DFT results

We ran evGW0@PBEsol on K3Ag3SbAs [R3m, #160] and found that its calculated band gap is 1.9 eV. In experiments on unstrained In2Si2O7 (C2/m), the density is 5112 kg/m³. We ran HSE on pyrochlore-type In2Si2O7 ((001) plane strained biaxially by +1%) and found that its mass density is 6.245 g cm⁻³, its mean nearest-neighbor separation is 1.868 angstrom, its shortest bond length from Si to its first coordination sphere is 1.797 angstrom, its maximum first-shell Si–neighbour separation r_max is 1.814 angstrom and its strain perpendicular to the (001) plane is -0.689 %. We ran PET-OMat-S (machine-learned potential) on RePd5Sn [P4/mmm, #123] and found that its cell volume per atom is 17 Å3/atom. When Fe2Si [P-3m1, #164] (ε = +1.6% along [0001], all other strain components zero) is calculated with HSE, the calculated band gap is 0.0 eV. When TlHF2 [P63/mmc] is calculated with r²SCAN, the c13 is 23.56 GPa, the c33 is 35.11 GPa, the c44 is 0.44 GPa, the Voigt-Reuss-Hill Poisson ratio ν_VRH is 0.470 and the polycrystalline P-wave velocity is 2.284 km/s. When ScCrIr6 [P4/mmm, #123] is calculated with PBEsol+DMFT, the maximum PM-phase persistent d-shell moment is 0.322 μB, the highest instantaneous on-site magnetic moment of the d electrons is 2.075 μB and the mass enhancement factor is 1.077. Measurements on GeS (Pnma) at ambient pressure find a smallest direct gap of 1.6 eV (single crystal, room-temperature absorption). We ran HSE06+D3(BJ) on GeS [Imma] (at 1.5 GPa) and found that its calculated min. direct gap is 1.042 eV. We ran MACE-MPA-0 (machine-learned potential) on HgAlN3O6 [R3, #146] and found that its cell volume per atom is 25 Å3/atom.